First-principles data

DFT (PBEsol) predicts that Pb₂HgCl₆ (lead mercury chloride) (I4/mmm, No. 139) has a hole effective mass mh* harmonically averaged over directions of 0.535 m₀. SevenNet-l3i5 (machine-learned potential) gives Zr₅AgSn₃ intermetallic (P6₃/mcm, No. 193) a compression modulus of 107 GPa. DFT-LDA predicts that HfTiN (hafnium titanium nitride) (Pmn2₁, No. 31) (+1.6% [010] uniaxial strain) has a density of states within about 0.2 eV of the Fermi energy of 0.486 states/eV per atom. DFT (PBEsol) gives FeNiF₄ (iron nickel fluoride) (Cmmm, No. 65) a volume of 11.5 A^3/atom. DFT (PBEsol) gives PbSnZr₂O₆ (lead tin zirconium oxide) (P4/mmm, No. 123) a D_calc of 7.088 g/cm³, an average nearest-neighbor distance of 2.238 angstrom, an a-axis lattice constant of 4.137 angstrom, a c lattice constant of 8.274 angstrom and an average nearest-neighbor distance at the 6-coordinate Zr site of 2.068 angstrom. rigid-ion Morse (force field) gives Ge₃SiO₈ (Imm2, No. 44) a volume of 9.1 A^3/atom. r2SCAN meta-GGA gives HfZrO₄ (HZO) (R3̄m, No. 166) (at 1.5 GPa) a hole effective mass mh* harmonically averaged over directions of 0.709 m₀. DFT-LDA gives a two-dimensional crystal of ZnWO₄ (zinc tungstate) (in-plane strain: -1%, biaxial) an electron affinity χ of 4.46 eV. DFT (PBE) predicts that ZrWCB (R3m, No. 160) has a density of states within about 0.2 eV of the Fermi energy of 0.403 states/eV per atom and an average electron speed at the Fermi level of 4.508 10⁵ m/s. GFN1-xTB (tight binding) predicts that InGaN₂ (indium gallium nitride) (P3m1, No. 156) (+1.5% biaxial strain parallel to (101̄0)) has a lowest zone-center optical phonon frequency (negative if imaginary) of 79.96 1/cm. LAK predicts that GeSi₂ (Imm2, No. 44) has a volume of 21.4 A^3/atom. DFT (PBEsol) predicts that Sn3SiS8 (Pmmm) (remark: doubtful: it includes the strain energy of another functional's geometry) has a formation enthalpy of -0.35 eV/atom. DFT (PBEsol) gives RuCoPtSi6 (Imm2) (remark: doubtful: it includes the strain energy of another functional's geometry) a formation enthalpy of -0.47 eV/atom. MACE-MPA-0 (machine-learned potential) gives Ba₃Ti₂SnO₉ (barium titanium tin oxide) (Cmmm, No. 65) (+1% biaxial strain parallel to (001)) a volume of 13.7 A^3/atom. DFT (PBEsol) gives 413 MAX phase Ti₄AlN₃ (-1% biaxial strain parallel to (0001)) (remark: without LO-TO splitting) a highest-frequency Γ mode without LO–TO splitting of 635 1/cm. Experimentally, unstrained Ti4AlN3 (P63/mmc) has a highest zone-centre phonon of 596 cm⁻¹ (highest Raman-active mode, E1g, Raman spectroscopy). DFT (PBEsol) predicts that Sr₂HfTiO₆ (strontium hafnium titanium oxide) (Pmm2, No. 25) (-1.5% biaxial strain parallel to (010)) has an E(ε) − E(0) of 6.427 meV per atom and an avg. in-plane stress (+ = tension) of -5.253 GPa. DFT (PBEsol) gives Sr₂ZrTiO₆ (strontium zirconium titanium oxide) (I4/m, No. 87) (+0.75% biaxial strain parallel to (100)) a volume of 12.9 A^3/atom. DFT-LDA predicts that Ga4PAsSb2 (I-4) (remark: without LO-TO splitting) has a highest-frequency Γ mode without LO–TO splitting of 348 1/cm. DFT (PBEsol) gives RhIrO₄ (rhodium iridium oxide) (Cmmm, No. 65) (at 16 GPa) a lowest zone-center optical phonon frequency (negative if imaginary) of 114.8 1/cm. GFN1-xTB (tight binding) gives SiGe (P6₃/mmc, No. 194) a compression modulus of 104 GPa. PBE0 gives CuCl (copper(I) chloride) (Fm3̄m, No. 225) a theoretical Eg^dir of 3.786 eV. Experimentally, CuCl (F-43m) has a band gap of 3.4 eV (4 K). DFT (PBE) predicts that HfTiO₄ (hafnium titanate) (P4̄2₁m, No. 113) (-1% [100] uniaxial strain) has a c lattice constant of 6.208 angstrom, a D_calc of 6.898 g/cm³, an average nearest-neighbor distance of 1.986 angstrom, a shortest O–X distance (X in the first shell) of 1.951 angstrom, a longest O bond length in the first coordination shell of 2.092 angstrom and an average transverse strain of 0.354 %. Experimentally, unstrained HfTiO4 (Pbcn) has a density of 7.21 g/cm³. r2SCAN meta-GGA predicts that Ga₄As₃P (P4̄3m, No. 215) has a volume of 22.3 A^3/atom. r2SCAN+D3(BJ) gives GeC (P63/mmc) (at 2 GPa) a volume of 15.3 A^3/atom. r2SCAN meta-GGA gives a sheet of BiSbSeTe2 (+3.2% uniaxial strain in its plane, at right angles to a shortest lattice vector) a theoretical Eg^dir of 1.070 eV. WC predicts that Nb (niobium) (Fm3̄m, No. 225) (remark: doubtful: the cell is unstable against strain in DFT) has an elastic stiffness constant C11 of -15.66 GPa, an elastic stiffness constant C12 of 275.0 GPa and an elastic stiffness constant C44 of -61.23 GPa. DFT (PBEsol) predicts that In₃GaP₄ (indium gallium phosphide) (Amm2, No. 38) (lattice fixed to that of In₃GaAs₄) has a compression modulus of 37 GPa. DFT-LDA gives AgAl3 (P4/mmm) (-3% biaxial strain in the (001) plane) a lowest zone-center optical phonon frequency (negative if imaginary) of 76.29 1/cm. SevenNet-l3i5 (machine-learned potential) predicts that SrRuO₃ (SRO) (Imma, No. 74) has a volume of 12.6 A^3/atom. Experimentally, SrRuO3 (Pnma) has a volume of 12.08 Å³/atom (diffraction). DFT (PBE) predicts that CoNiF₄ (cobalt nickel fluoride) (Cmmm, No. 65) (+1.2% biaxial strain parallel to (001)) has an a-axis lattice constant of 6.768 angstrom, a lattice parameter b of 6.773 angstrom, a c lattice constant of 3.117 angstrom, a D_calc of 4.501 g/cm³, an average nearest-neighbor distance of 2.046 angstrom and a shortest Ni–X distance (X in the first shell) of 2.042 angstrom. RPBE gives Ba2Bi (I4/mmm) a density of states within about 0.2 eV of the Fermi energy of 0.565 states/eV per atom. DFT (PBEsol) gives CaZn2As2 (P-3m1) a theoretical Eg of 0.44 eV.